{"formula": "ilmenite-type NiMnO3", "sg": "R-3", "xc": "r²SCAN+U", "volume per atom [Å3/atom]": 9.5}
{"formula": "K2LiGaF6", "sg": "Fm-3m", "xc": "DFT (r2SCAN)", "volume per atom [Å3/atom]": 12.4}
{"formula": "PdCrSbO6", "sg": "P42nm", "xc": "r²SCAN+U", "volume per atom [Å3/atom]": 10.7}
{"formula": "NiB", "sg": "Cmcm", "xc": "DFT (r2SCAN)", "volume per atom [Å3/atom]": 7.9, "experimental value": "volume 8.02 Å³/atom (diffraction)"}
{"formula": "Fe₂PrB₂", "sg": "I4/mmm, No. 139", "xc": "r²SCAN+rVV10", "volume per atom [Å3/atom]": 13.1}
{"formula": "SnP2S6", "sg": "R3", "xc": "r²SCAN+rVV10", "volume per atom [Å3/atom]": 22.6}
{"formula": "Sn₅Se₇", "sg": "C2/m, No. 12", "xc": "r²SCAN+rVV10", "volume per atom [Å3/atom]": 26.8}
{"formula": "GaMgF₅", "sg": "C222₁, No. 20", "xc": "r²SCAN+rVV10", "volume per atom [Å3/atom]": 10.8}
{"formula": "Ag₂Ta", "sg": "P6/mmm, No. 191", "xc": "DFT (r2SCAN)", "volume per atom [Å3/atom]": 17.0}
{"formula": "Ga₂Al₄O₁₀", "sg": "Pnnm, No. 58", "xc": "DFT (r2SCAN)", "volume per atom [Å3/atom]": 12.0}
{"formula": "Au₃Mn", "sg": "P6₃/mmc, No. 194", "xc": "DFT (r2SCAN)", "volume per atom [Å3/atom]": 17.0}
{"formula": "Ir3Zn2Si", "sg": "Cmmm", "xc": "DFT (r2SCAN)", "volume per atom [Å3/atom]": 13.2}
{"formula": "Mn₈Si₂B₃", "sg": "Pmmn, No. 59", "xc": "DFT (r2SCAN)", "volume per atom [Å3/atom]": 10.8}
{"formula": "CoGa6Sn2", "sg": "Amm2", "case": "no spin", "xc": "DFT (r2SCAN)", "volume per atom [Å3/atom]": 18.6}
{"formula": "Cu₂Ta", "sg": "P6/mmm, No. 191", "xc": "DFT (r2SCAN)", "volume per atom [Å3/atom]": 13.4}
{"formula": "Mn₆ScGe₆", "sg": "P6/mmm, No. 191", "xc": "DFT (r2SCAN)", "volume per atom [Å3/atom]": 14.2, "experimental value": "volume 14.33 Å³/atom (diffraction)"}
{"formula": "Gd3FeO6", "sg": "Cmc21", "xc": "hybrid DFT (HSE06)", "volume per atom [Å3/atom]": 13.9}
{"formula": "alpha-tin(II) tungstate", "xc": "DFT (r2SCAN)", "volume per atom [Å3/atom]": 13.8, "experimental value": "volume 13.65 Å³/atom (diffraction)"}
{"formula": "Bi2Te3-type indium sesquitelluride", "xc": "r²SCAN+rVV10", "volume per atom [Å3/atom]": 30.9, "experimental value": "In2Te3 (F-43m): volume 35.18 Å³/atom (diffraction)"}
{"formula": "V₂MnO₅", "sg": "Cmcm, No. 63", "xc": "r²SCAN+U", "volume per atom [Å3/atom]": 11.4}
{"formula": "K₂Mo₃O₁₀ (dipotassium trimolybdate)", "sg": "C2/c, No. 15", "xc": "r²SCAN+U", "volume per atom [Å3/atom]": 16.3, "experimental value": "volume 16.02 Å³/atom (diffraction)"}
{"formula": "LaCr2Si2C", "sg": "P4/mmm", "xc": "DFT (PBEsol)", "volume per atom [Å3/atom]": 14.1}
{"formula": "Fe₃Ge₂", "sg": "R3̄m, No. 166", "xc": "DFT (r2SCAN)", "volume per atom [Å3/atom]": 13.8}
{"formula": "Sn₂MnSr₂O₈", "sg": "C2/m, No. 12", "xc": "r²SCAN+U", "volume per atom [Å3/atom]": 14.0}